[rVV10] SbNbS4 (P-6m2), Ge substituting for Sb, 25% Ge: unit cell dimension a = 3.486 Å, c = 12.10 Å, average bond length at the dopant site (6 nearest neighbors) = 2.545 Å, relative change in mean atomic volume = -2.759 %
[r2SCAN meta-GGA] lanthanum yttrium oxide LaYO3 (P-3m1, No. 164): unit cell dimension a = 3.807 Å, c = 11.92 Å
[r2SCAN meta-GGA] barium strontium titanium oxide BaSrTi2O6 (P4/mmm, No. 123): unit cell dimension a = 3.957 Å, c = 7.909 Å, mass density = 5.588 g cm⁻³, average nearest-neighbor distance = 2.130 Å, mean separation ⟨d⟩ between barium and its 12 closest neighbors = 2.827 Å
[r2SCAN meta-GGA] A15 Nb3Pb (Pm-3n), Ga substituting for Pb, 1 in 8: unit cell dimension a = 5.329 Å, average bond length at the dopant site (12 nearest neighbors) = 2.879 Å, relative change in mean atomic volume = -1.180 %
[DFT (PBEsol)] V2RuFe (P4/mmm): unit cell dimension a = 2.923 Å, c = 5.771 Å, mass density = 8.713 g cm⁻³, average nearest-neighbor distance = 2.498 Å, shortest interatomic distance d_min = 2.474 Å
[PBE+D3(BJ)] Sn2ZnO3 (P21/m), Au substituting for Zn, 1 in 4: unit cell dimension a = 6.162 Å, b-axis lattice constant = 3.898 Å, c = 8.371 Å, average bond length at the dopant site (4 nearest neighbors) = 2.566 Å, relative change in mean atomic volume = -3.991 %
[DFT (PBE)] Fe-Co-Pd compound Fe2CoPd (P4/mmm, No. 123): unit cell dimension a = 2.754 Å, c = 6.744 Å, mass density = 8.996 g cm⁻³, average nearest-neighbor distance = 2.521 Å, shortest interatomic distance d_min = 2.463 Å
[r2SCAN meta-GGA] lithium nickel oxide Li2NiO2 (Immm, No. 71): unit cell dimension a = 2.763 Å, b-axis lattice constant = 3.765 Å, c = 8.846 Å [measured: a = 2.779, b = 3.743, c = 9.026 Å (diffraction, on the paper's own axes)]
[PBE+D3(BJ)] Sc4Se3Te3 (P2/m): unit cell dimension a = 6.842 Å, b-axis lattice constant = 3.944 Å, c = 9.845 Å, mass density = 5.120 g cm⁻³, average nearest-neighbor distance = 2.705 Å, lattice parameter β (conventional cell) = 102.6 °
[DFT (PBE)] zirconium aluminum boride ZrAlB4 (Pmmm, No. 47): unit cell dimension a = 3.112 Å, b-axis lattice constant = 3.424 Å, c = 5.321 Å
[DFT (PBE)] Mn-Co-Ni compound MnCoNi6 (P4/mmm, No. 123): unit cell dimension a = 3.544 Å, c = 7.111 Å, mass density = 8.665 g cm⁻³, average nearest-neighbor distance = 2.486 Å, mean separation ⟨d⟩ between nickel and its 12 closest neighbors = 2.509 Å
[DFT (PBEsol)] Ni-Cu compound NiCu (P4/nmm, No. 129): unit cell dimension a = 2.478 Å, c = 7.044 Å
[DFT (PBEsol)] BaLaCuBO5 (P4bm, No. 100), Ag substitutional on Cu (AgCu), 1 out of 4: unit cell dimension a = 5.579 Å, c = 7.533 Å, average bond length at the dopant site (4 nearest neighbors) = 2.095 Å, relative change in mean atomic volume = 2.270 %
[DFT (PBEsol)] wurtzite BN: unit cell dimension a = 2.542 Å, c = 4.205 Å, mass density = 3.501 g cm⁻³, average nearest-neighbor distance = 1.560 Å, shortest interatomic distance d_min = 1.560 Å [measured: a = 2.553, c = 4.228 Å (wurtzite, XRD), density 3.48 g/cm³ (wurtzite, 300 K)]
[r2SCAN meta-GGA] C15 ZrCo2: unit cell dimension a = 6.839 Å [measured: a = 6.929 Å (C15)]
[DFT (PBEsol)] chalcopyrite Ga2PAs (I-42d): unit cell dimension a = 5.548 Å, c = 11.09 Å, mass density = 4.777 g cm⁻³, average nearest-neighbor distance = 2.382 Å, mean separation ⟨d⟩ between arsenic and its 4 closest neighbors = 2.443 Å
[DFT (PBEsol)] ordered Hf0.5Zr0.5C (P4/mmm, No. 123): unit cell dimension a = 3.280 Å, c = 4.638 Å
[DFT (PBEsol)] Cd2Zn2S3Se (P3m1, No. 156), Li substitutional on Zn (LiZn) (site 1 of 2), 1 out of 8: unit cell dimension a = 3.964 Å, c = 13.32 Å, average bond length at the dopant site (4 nearest neighbors) = 2.419 Å, relative change in mean atomic volume = -0.345 %
[DFT (PBE)] Mg4STe3 (P3m1), As substituting for Te (site 3 of 3), 1 in 12: unit cell dimension a = 4.424 Å, c = 14.59 Å, average bond length at the dopant site (4 nearest neighbors) = 2.610 Å, relative change in mean atomic volume = -1.476 %
[r2SCAN meta-GGA] ilmenite CdSnO3: unit cell dimension a = 5.476 Å, c = 15.02 Å, mass density = 7.129 g cm⁻³, average nearest-neighbor distance = 2.087 Å, shortest interatomic distance d_min = 2.051 Å [measured: a = 5.453, c = 14.96 Å; CdSnO3 (perovskite type, Pnma): density 7.615 g/cm³ (X-ray cell volume)]
[DFT (PBE)] Ga-Sn compound GaSn (P63/mmc, No. 194): unit cell dimension a = 4.366 Å, c = 6.035 Å, mass density = 6.280 g cm⁻³, average nearest-neighbor distance = 2.938 Å, shortest interatomic distance d_min = 2.938 Å
[r2SCAN meta-GGA] GeSi2N4 (Imma, No. 74), O substitutional on N (ON) (next to 1 Ge and 3 Si), 1 out of 16: unit cell dimension a = 5.605 Å, b-axis lattice constant = 5.596 Å, c = 7.934 Å, average bond length at the dopant site (4 nearest neighbors) = 2.019 Å, relative change in mean atomic volume = 1.065 %
[DFT (PBEsol)] hafnium selenide HfSe2, freestanding sheet: unit cell dimension a = 3.616 Å, average nearest-neighbor distance = 2.677 Å, thickness d from the bottommost to the topmost atom = 3.353 Å, mean separation ⟨d⟩ between selenium and its 3 closest neighbors = 2.677 Å
[DFT (PBEsol)] Pd (Fm-3m), Cu substituting for Pd, 1 in 27: unit cell dimension a = 3.864 Å, average bond length at the dopant site (12 nearest neighbors) = 2.707 Å, relative change in mean atomic volume = -0.680 %
[DFT (PBE)] HfNI, Se substitutional on I (SeI) in a sheet, 1 out of 8: unit cell dimension a = 3.683 Å, thickness d from the bottommost to the topmost atom = 7.110 Å, average bond length at the dopant site (12 nearest neighbors) = 3.345 Å, relative change in area per atom = -1.749 %
[DFT (PBEsol)] In3AlAsSb3 (R3m): unit cell dimension a = 4.034 Å, c = 42.75 Å
[DFT-LDA] zirconium sulfide ZrS (P4/nmm, No. 129), Te substitutional on S (TeS), 1 out of 16: unit cell dimension a = 3.585 Å, c = 5.437 Å, average bond length at the dopant site (6 nearest neighbors) = 2.821 Å, relative change in mean atomic volume = 2.536 %
[DFT (PBEsol)] LiCNS (P63mc, No. 186), O substitutional on N (ON), doped with 25% oxygen: unit cell dimension a = 4.160 Å, c = 10.64 Å, avg. dopant–NN distance = 1.217 Å, relative change in mean atomic volume = -1.379 %
[rVV10] WSeTe (P63mc, No. 186), Sb substitutional on Se (SbSe), 1 out of 8: unit cell dimension a = 3.499 Å, c = 13.61 Å, average bond length at the dopant site (3 nearest neighbors) = 2.764 Å, relative change in mean atomic volume = 0.926 %
[PBE+D3(BJ)] Hf2ZrSe6 (C2/m): unit cell dimension a = 13.74 Å, b-axis lattice constant = 3.726 Å, c = 8.844 Å, mass density = 7.013 g cm⁻³, average nearest-neighbor distance = 2.667 Å, lattice parameter β (conventional cell) = 105.3 °
[DFT (PBEsol)] Zr-Ag compound Zr2Ag (I4/mmm, No. 139): unit cell dimension a = 3.217 Å, c = 11.92 Å, mass density = 7.812 g cm⁻³, average nearest-neighbor distance = 2.988 Å, shortest interatomic distance d_min = 2.988 Å [measured: a = 3.253 Å (C11b)]
[r2SCAN meta-GGA] Sr2Sc2CAs2 (P-6m2, No. 187): unit cell dimension a = 4.062 Å, c = 12.56 Å